DFT results

| Crystal | Space group | Case | Functional | Result | measured |
|---|---|---|---|---|---|
| orthorhombic TaVAl₆ | Cmmm, #65 | - | PBE | enthalpy of formation -0.30 eV per atom | - |
| Ta3HfC4 | P4/mmm | - | PBEsol | volume 11.2 Å^3/atom | - |
| tetragonal AlBAs₂ | P4̄m2, #115 | +0.5% uniaxial strain along [100] | MACE-MPA-0 (machine-learned potential) | strain energy 0.149 meV per atom; uniaxial stress σ (positive in tension) 0.515 GPa | - |
| TiSiC2 | P3m1 | +2% uniaxial strain along [1-100] | PBEsol | volume 11.5 Å^3/atom | - |
| tetragonal TiTaRe₂ | P4mm, #99 | - | PBEsol | enthalpy of formation -0.21 eV per atom | - |
| fcc calcium | - | - | AM05 | calculated Eg 0.00 eV | band gap = 0 eV (fcc, a metal, no gap) |
| fluorite CdF2 | Fm-3m | at 9 GPa | GW (G0W0 from PBE) | calculated Eg 5.77 eV | CdF2 (Fm-3m) at ambient pressure: band gap = 7.8 eV (an indirect gap, at an unstated temperature) |
| trigonal CsAu₃Se₂ | P3̄m1, #164 | - | GW (G0W0 from PBE) | calculated minimum direct band gap 2.841 eV | - |